First-principles data

Crystal, Space group, Case, Theory, Remark, Result, experimental value
WReS4 (tungsten rhenium sulfide), "P-6m2, #187", -, DFT (PBEsol), -, net magnetic moment 0.08 μB per atom, -
lanthanum tantalate, "P-4m2, #115", lattice fixed to that of YTaO4, r2SCAN meta-GGA, -, lowest optical phonon at the zone centre (negative if imaginary) -178.8 cm⁻¹, -
Ga2AlB3N6, "Amm2, #38", -, PET-MAD-S 1.6+D3(BJ) (machine-learned potential), without LO-TO splitting, highest zone-center phonon frequency 1490 cm⁻¹, -
La2SSe2, P-6m2, -1% biaxial strain in the (10-10) plane, DFT (PBE), -, volume 34.8 Å³ per atom, -
rock-salt titanium nitride, "Fm-3m, #225", -, DFT (PBEsol), -, lattice constant a 4.211 Å; density 5.506 g/cm³; mean distance to the nearest neighbour 2.105 Å, "a = 4.246 Å (cubic, 298 K), density = 5.44 g/cm³ (NaCl type)"
RuCo3Si8 (ruthenium cobalt silicide), "C2/m, #12", -, DFT (PBE), -, lattice constant a 12.80 Å; lattice constant b 3.811 Å; lattice constant c 6.710 Å; density 5.157 g/cm³; mean distance to the nearest neighbour 2.331 Å; β of the conventional cell 98.49 °, -
Cs2MnFeS4 (cesium manganese iron sulfide), "Imm2, #44", -, DFT (PBE), not the ground state; doubtful, density of states within about 0.2 eV of the Fermi level 0.321 states/eV per atom; spin polarisation near the Fermi level 10.83 %, -
PdPt2Se3 (palladium platinum selenide), "Cmc21, #36", -, r2SCAN+rVV10, -, density of states within about 0.4 eV of the Fermi level 0.533 states/eV per atom, -
Cs2MnSnTe4 (cesium manganese tin telluride), "Fddd, #70", -, r2SCAN meta-GGA, -, mean electron effective mass 0.31 electron masses, -
CaB2SnO6, R-3, at 12 GPa, rSCAN, -, volume 10.1 Å³ per atom, CaB2SnO6 (R-3) at ambient pressure: volume = 10.96 Å³/atom (diffraction)
scandium tantalate, "P-4m2, #115", -, MACE-MPA-0+D3(BJ) (machine-learned potential), -, volume 10.5 Å³ per atom, -
HfTiSn3S5Se5, "P3m1, #156", ε_biax = -2.25% in the (0001) plane, PBE+D3(BJ), -, theoretical band gap 0.00 eV, -